DFT results

Crystal  Space group  Case  experiment  Method  Result
TiCu2Ni3  Imm2, No. 44  -  -  r2SCAN  mean bond length at the Ni site for 6-fold coordination 2.455 Å
Ti2NbZn  I4/mmm  neutral N interstitial, 36-atom cell  -  HSE06  near-Fermi-level density of states (DOS, window half-width ≈ 0.4 eV) 0.650 states/eV per atom
K2MnCl4Br2(1 0 1) slab  I4/mmm, No. 139  17.0 Å thin film  -  vdW-DF-C09  ionisation energy 6.15 eV
HfVS4  P-3m1  neutral Hf-on-V antisite, 36-atom cell  -  r²SCAN+D3(BJ)  spin polarization near the Fermi level 87.17 %
Hg3Zn5SSe7  Pm, No. 6  neutral S self-interstitial, 32-atom cell, chemical potentials of the pure elements  -  PET-MAD-S 1.6 (machine-learned potential)  formation energy 1.47 eV
Ga2I3(1 0 0) slab  P21/c, No. 14  12.8 Å thin film  -  BEEF-vdW  electron affinity 3.72 eV
HgAl4Sb4Te  Cm  -  -  ωB97X  theoretical electronic band gap 5.66 eV
rock-salt AgBr  Fm-3m  neutral Ag vacancy, 32-atom cell  undoped AgBr (Fm-3m): band gap 2.5 eV (powder, UV-vis diffuse reflectance)  AM05  theoretical largest gap near E_F 0.959 eV; theoretical energy gap between occupied and unoccupied states 0.000 eV
NiAu2Zn3  -  (101) film, ca. 9 Å thick, in the ordered crystal's own setting, outermost Au sites occupied by Pd  -  PBEsol  work function 4.45 eV
cubic BaZrO3  -  Si substituting for O, Si doping level: 8.33%  -  PBEsol  total magnetic moment per cell 2 μ_B; largest local magnetic moment (spin contribution) 0.748 μ_B
KMnO4(0 0 1) slab  Pnma, No. 62  3.7 Å thin film  -  PET-MAD-S 1.6 (machine-learned potential)  γ_surf 0.18 J m⁻²
Mg4GaSn5  P4/mmm, No. 123  -  -  r2SCAN  V/N 23.4 Å³ per atom